First-principles data

With DFT (PBE), we obtain for Na2NiCl4 in I4_1/amd (ferromagnetic) a net magnetic moment of 0.29 μB/atom. With DFT (PBE), we obtain for a 2D slab of CdCoBr4 (+1% equibiaxial in-plane strain) a net magnetic moment of 0.50 μB/atom. Calculations on W3Mo3Co7 in R3m with DFT (PBE) yield a net magnetic moment of 0.13 μB/atom. With DFT (PBE), we obtain for MnRuSn4 in I422 a net magnetic moment of 0.49 μB/atom. With DFT (PBEsol), we obtain for Eu2ZnAl3 in R-3m a net magnetic moment of 2.33 μB/atom. Calculations on a 2D slab of CoPdBr4 (using the CoNiBr4 cell parameters) with DFT (PBEsol) yield a net magnetic moment of 0.50 μB/atom. With WC, we obtain for cubic perovskite lanthanum orthochromite (remark: not the ground state) a net magnetic moment of 0.60 μB/atom. Calculations on perovskite strontium ferrate(IV) (ferromagnetic) with DFT (PBE) yield a net magnetic moment of 0.70 μB/atom. When SrFeO3 (Pm-3m) is measured, the saturation moment per atom is 0.7 μB (in a saturating field, 4 K, pulsed-field magnetization along [111]). With DFT (PBEsol), we obtain for Cr2AlVSe6 in R3 a net magnetic moment of 0.80 μB/atom. With DFT-LDA, we obtain for L12 Ni3Fe in Pm-3m (+0.5% uniaxial strain along [001]) a net magnetic moment of 1.14 μB/atom. In the lab, unstrained Ni3Fe (Cu3Au type, Pm-3m) shows a saturation moment per atom of 1.2 μB (ordered, approximate). Calculations on Pb2ZrRuO6 in R3m (using the Pb2ZrSnO6 cell parameters) with LAK yield a net magnetic moment of 0.20 μB/atom. With BLYP, we obtain for Fe3Sn in P6_3/mmc (ferromagnetic) a net magnetic moment of 1.77 μB/atom. In experiments on Fe3Sn (P63/mmc), the net moment is 1.7 μB/atom (at 2 K, by SQUID magnetometry, on a single crystal).